formula; space group; system; method; remark; top optical phonon [cm-1]; expt.
CdI2-type magnesium iodide; No. 164; -; rVV10; without LO-TO splitting; 248; -
ordered AlAs₀.₅Sb₀.₅; No. 160; -; PBE; without LO-TO splitting; 348; -
AgAu₃O₂; No. 166; biaxially strained by +1.5% in the (0001) plane; PBEsol; without LO-TO splitting; 560; -
ordered Cd₀.₂₅Zn₀.₇₅O; No. 38; -; PBEsol; without LO-TO splitting; 572; -
ordered Hg₀.₅Zn₀.₅S₀.₅Se₀.₅; No. 156; -; Stillinger-Weber (force field); without LO-TO splitting; 423; -
ordered In₀.₄Sc₀.₆N; No. 166; -; PET-OMAD-S (machine-learned potential); without LO-TO splitting; 634; -
titanium aluminide; No. 187; external pressure of 8 GPa; AM05; without LO-TO splitting; 384; -
KEuAu₂As₂; No. 164; -; PET-OMat-S (machine-learned potential); without LO-TO splitting; 165; -
Ca2BiNbO6; P4/mmm; -; MACE-MPA-0 (machine-learned potential); without LO-TO splitting; 687; -
ThGa₂; No. 141; ε_biax = +1.6% in the (001) plane, all other strains zero; PBEsol; without LO-TO splitting; 260; -
rock-salt hafnium nitride; -; -; CHGNet 0.3.0 (machine-learned potential); without LO-TO splitting; 220; -
Al2O3; R3m; -2% biaxial strain in the (0001) plane; rigid-ion Morse (force field); without LO-TO splitting; 896; unstrained Al2O3 (corundum, R-3c): highest zone-centre phonon = 751 cm⁻¹ (ceramic, Raman backscattering)
hexagonal indium nitride; -; -; PET-OMAD-S (machine-learned potential); without LO-TO splitting; 554; InN (F-43m): highest zone-centre phonon = 457 cm⁻¹ (film, Raman scattering)
SnOS; No. 198; -; PET-MAD-S 1.6 (machine-learned potential); without LO-TO splitting; 535; -
ordered K₀.₂₅Li₁.₇₅O; No. 215; -; PBE; without LO-TO splitting; 603; -
cubic cesium lead iodide; -; -; PBEsol; without LO-TO splitting; 77; -
marcasite-type ruthenium diantimonide; -; biaxially strained by -0.75% in the (100) plane; PBEsol; without LO-TO splitting; 252; -
LaYAl₂O₆; No. 123; -; PBE; without LO-TO splitting; 765; -
TiSiC2; R3m; +1.6% uniaxial strain along [0001], other dimensions held; r2SCAN+D3(BJ)-ATM; without LO-TO splitting; 751; -
CuAlGaSe₄; No. 82; -; PET-MAD-S 1.6 (machine-learned potential); without LO-TO splitting; 345; -
titanium monosilicide; No. 65; under uniaxial strain of +0.8% in the [001] direction; PET-MAD-S 1.6 (machine-learned potential); without LO-TO splitting; 357; -
matlockite (PbFCl); -; -; SevenNet-l3i5 (machine-learned potential); without LO-TO splitting; 261; -
defect chalcopyrite HgAl₂Se₄; -; biaxially strained by -3% in the (110) plane; PBEsol; without LO-TO splitting; 381; -
lithium oxide; No. 225; biaxially strained by +2% in the (111) plane; LAK; "doubtful; without LO-TO splitting"; 583; unstrained Li2O (antifluorite, Fm-3m): highest zone-centre phonon = 520 cm⁻¹ (powder, Raman spectroscopy)